Within vdW-DF3-opt2, InTe [Cm] (remark: doubtful: the gap is so narrow that the bands may be crossed or inverted) is found to have a computed bandgap of 0.11 eV. Experiment gives InTe (tetragonal TlSe-type, I4/mcm) a band gap of 0.4 eV (77 K, scanning tunnelling spectroscopy).

AgNiP [I4/mmm, tetragonal] was studied in HSE06, where its computed bandgap equals 0.00 eV.

Within HSEsol, ordered Ga0.75Al0.25Sb [Amm2, orthorhombic] (uniaxial strain ∥ [001]: +2.4%) is found to have a computed bandgap of 0.89 eV.

Within HSE06, Cu2ZrTe3 [C2/m] (at 2 GPa) (remark: doubtful) is found to have a computed bandgap of 0.36 eV.

Within GW (G₀W₀@r²SCAN), AgMg2GaTe4 [I-42m, tetragonal] is found to have a computed bandgap of 2.49 eV.

Ti4Zn [I4/mmm, tetragonal] (-2.4% biaxial strain parallel to (100)) was studied in HSE06, where its computed bandgap equals 0.00 eV.

Within rev-vdW-DF2, VSnS3Se [Pm] is found to have a computed bandgap of 0.00 eV.

KCuH2 [I-42d, tetragonal] was studied in HSE06, where its computed bandgap equals 3.42 eV.

Within evGW0@r²SCAN, Al2ZrO5 [Cmcm, orthorhombic] (-1% biaxial strain parallel to (001)) is found to have a computed bandgap of 7.50 eV.

RhIn2 [P4/mmm, tetragonal] was studied in HSE06, where its computed bandgap equals 0.00 eV.

Within LDA, CuGaSn [F-43m, cubic] (at the lattice parameters of NiGaSn) is found to have a computed bandgap of 0.00 eV.

Within WC, Ti4NiCu [P4/mmm, tetragonal] is found to have a computed bandgap of 0.00 eV.